Cd$_{4}$Te$_{3}$Se (Pmm2, no. 25)
functional: r2SCAN
hydrogenic donor ionization energy E$_{D}$: 11.2 meV
orbit radius of a donor electron in the hydrogenic model: 59.9 Å
effective static dielectric constant seen by a point charge: 10.7

Cu$_{2}$ZnSiTeSe$_{3}$ (Cm, no. 8), Zr incorporated on the Cu sublattice
functional: r2SCAN, against HSE06's band edges
donor ionisation energy (E$_{C}$ − E$_{D}$): 0.40 eV
deepest defect transition level, from the nearer of the VBM and CBM: 0.59 eV

WCoSi (Pnma), (013) surface
functional: r2SCAN
surface energy σ: 2.70 J m-2

RbPtSi (Cmce, no. 64)
functional: r2SCAN
ΔE$_{f}$: -0.57 eV/atom

Ca$_{3}$Ga$_{3}$Si$_{2}$ (010) surface (Cmcm, no. 63)
functional: r2SCAN
WF: 3.28 eV

CaPt$_{5}$Si$_{12}$ (C2/m, no. 12)
functional: r2SCAN
average volume per atom: 16.7 Å^3/atom

Ba$_{8}$Ca$_{7}$HgMo$_{8}$F$_{56}$ (P1, no. 1)
functional: r2SCAN+U
crystal density: 4.69 g cm⁻³
energy above the convex hull of competing phases: 40 meV/atom

Sc$_{2}$SnTe$_{4}$ (C2/m, no. 12)
functional: HSE06
computed minimum vertical gap between the valence and conduction bands: 1.00 eV
computed band gap including spin-orbit coupling: 0.27 eV

Ca$_{2}$MgSi$_{2}$O$_{7}$ (P$\bar{4}$2$_{1}$m, no. 113)
functional: r2SCAN
single-particle level of the hole polaron measured from the VBM: 2.88 eV
stabilisation energy of the self-trapped hole relative to the delocalised hole: 1.202 eV

Cu$_{2}$CdGeTe$_{2}$S$_{2}$ (10$\bar{1}$) surface (C2, no. 5)
functional: r2SCAN
surface energy σ: 0.40 J m-2

MgPtIn (Pnma, no. 62)
functional: r2SCAN+rVV10
net magnetization: 0.00 μB per atom

Ag$_{2}$HgGeSe$_{2}$S$_{2}$ (C2, no. 5), Si incorporated on the Se sublattice
functional: the study of a defect (r2SCAN+rVV10, along one configuration coordinate)
full width at half-maximum (FWHM) of the defect-related PL band at 300 K: 0.36 eV
Huang–Rhys parameter S of the defect center: 78.6

Sr3ZnTa2O9 (P-3m1)
functional: HSE06
computed minimum vertical gap between the valence and conduction bands: 5.29 eV
computed band gap including spin-orbit coupling: 4.91 eV

Ba$_{3}$Te$_{2}$Cl (I4/mmm, no. 139)
functional: r2SCAN+rVV10
ΔE$_{f}$: -2.11 eV/atom

Fe$_{4}$Co (501) surface (I4/m, no. 87)
functional: r2SCAN
surface energy σ: 2.78 J m-2

BaMn$_{2}$Ge$_{2}$ (105) surface (I4/mmm, no. 139)
functional: r2SCAN
WF: 3.00 eV

ZrNiZn$_{4}$ (10$\bar{1}$1) surface (R3m, no. 160), slab: large
functional: the study of adsorption in HSE06+D4 (starting from r2SCAN's structures)
adsorption energy of sulfur from HSE06 with the D4 dispersion correction: -2.31 eV

Sc2OsCd (Fm-3m)
functional: r2SCAN
ΔE$_{f}$: -0.38 eV/atom

Ag$_{3}$AuS$_{2}$ (R$\bar{3}$m, no. 166)
functional: r2SCAN
average volume per atom: 25.5 Å^3/atom
experiment: Ag3AuS2 (P4132): volume 19.13 Å³/atom (diffraction)

HfCd (P4/nmm, no. 129)
functional: r2SCAN
bulk modulus B: 88 GPa

ScCoC2 (P4/nmm)
functional: r2SCAN+rVV10
modulus of elasticity in shear: 117 GPa
modulus of elasticity: 299 GPa

Mg2SnSi(SO4)6 (R3)
functional: r2SCANh
ΔE$_{f}$: -1.81 eV/atom

ZnBe$_{3}$Se$_{4}$ (I$\bar{4}$2m, no. 121)
functional: r2SCAN+rVV10
computed E$_{g}$: 3.08 eV

Tm$_{3}$Pt$_{4}$ (14$\bar{5}$0) surface (R$\bar{3}$, no. 148)
functional: r2SCAN
energy of hydrogen adsorption with the regularized-restored SCAN (r²SCAN) functional: -0.51 eV